Computed values

- Fe1 Mn1 Ni9 Pt1 (P4mm): DFT (PBE) (remark: doubtful: it includes the strain energy of another functional's geometry) ΔE_f -0.07 eV atom⁻¹
- As1 Nb3 P2 (C2): DFT (r2SCAN) volume per atom 16.5 A^3/atom
- alpha-stannous oxide (P4/nmm), ε_biax = +3% in the (001) plane: rev-vdW-DF2 volume per atom 18.5 A^3/atom; vs experiment: unstrained SnO (P4/nmm): volume 17.48 Å³/atom (diffraction)
- O5 Ta1 V1 (Pmc2_1): DFT (PBEsol) (remark: doubtful: it relaxed to a cell whose proportions differ from the given one's by over 8%) m_e* 1.40 m0
- MoReS2Se2 (P3m1): PBE+D3(BJ) ΔE_f -0.54 eV atom⁻¹
- KScHf2O6 (P4/mmm): DFT (r2SCAN) ΔE_f -3.19 eV atom⁻¹
- Al1 As1 In2 P2 (P3m1), (0001)-plane biaxial strain: +3%, cell clamped out of plane: PW91 calculated minimum direct band gap 0.406 eV
- K1 Li1 Te1 (P4/nmm), ε_biax = +1.5% in the (001) plane: DFT (PBEsol) E_strained − E_unstrained 1.376 meV per atom, mean biaxial stress (tension positive) 0.530 GPa